Within PBEsol, In5NP3As (No. 160) (remark: without LO-TO splitting) is found to have a top optical phonon of 495 cm⁻¹. ordered Hf0.5Zr0.5MoGe (No. 107) was studied in PBEsol (remark: without LO-TO splitting), where its top optical phonon equals 262 cm⁻¹. ordered Mg0.25Zn0.75Se0.5Te0.5 (No. 156) (under an applied pressure of 6 GPa) was studied in TASK, where its computed smallest direct gap equals 2.437 eV. RbTlSe (No. 160) was studied in HSE06, where its volume equals 38.6 Å³ per atom. Within HSE06, Ca2SnTe2Se (No. 12) is found to have a density of 4.790 g/cm³, a mean distance to the nearest neighbour of 3.084 Å, a lattice constant a of 23.05 Å, a lattice constant b of 4.424 Å, a lattice constant c of 7.687 Å and a β of the conventional cell of 109.4 °. Within r2SCAN+D3(BJ), ordered SnS1.5Se0.5 (No. 2) is found to have a lattice constant a of 6.489 Å, a lattice constant b of 7.398 Å, a lattice constant c of 7.399 Å, a density of 4.723 g/cm³, a mean distance to the nearest neighbour of 2.591 Å and a shortest distance from Se to its first shell of neighbours of 2.682 Å. PbCd2Se3 (No. 44) was studied in PBEsol (remark: doubtful: two programs disagree under PBEsol), where its hole mass (harmonic mean over directions) equals 0.544 m_e. AgZn3InS5 (No. 1) (under an applied pressure of 3 GPa) was studied in optB88-vdW, where its computed smallest direct gap equals 1.321 eV. Within PBEsol, AgAl3Bi2Te2 (No. 115) is found to have a volume of 31.0 Å³ per atom. La2NiZn (No. 38) (under an applied pressure of 4.5 GPa) was studied in PBEsol, where its density of states within about 0.2 eV of the Fermi level equals 1.027 states/eV per atom and its mean Fermi velocity equals 2.645 10⁵ m/s. Within SCAN+rVV10, rutile TiO2 (shear strain of +3.6% between the [110] and [001] directions) is found to have an energy relative to the unstrained cell of 5.461 meV/atom and a shear stress of 4.523 GPa. When GaN (P63mc) is measured, the formation enthalpy is -160 kJ/mol (298 K, thermochemical tables). GaN (P42/mnm) was studied in LDA, where its energy of formation equals -0.71 eV per atom. ordered Cs0.5K1.5Pb2O3 (No. 146) was studied in PBEsol, where its mean electron mass equals 0.49 electron masses. SrB2HfO6 (No. 167) was studied in PBEsol, where its static permittivity equals 10.9. Within r2SCAN, Ti2NbSb (No. 123) is found to have an energy of formation of -0.40 eV per atom. Within GFN1-xTB (tight binding), Al6As5Sb (P-4m2) (remark: without LO-TO splitting) is found to have a top optical phonon of 390 cm⁻¹.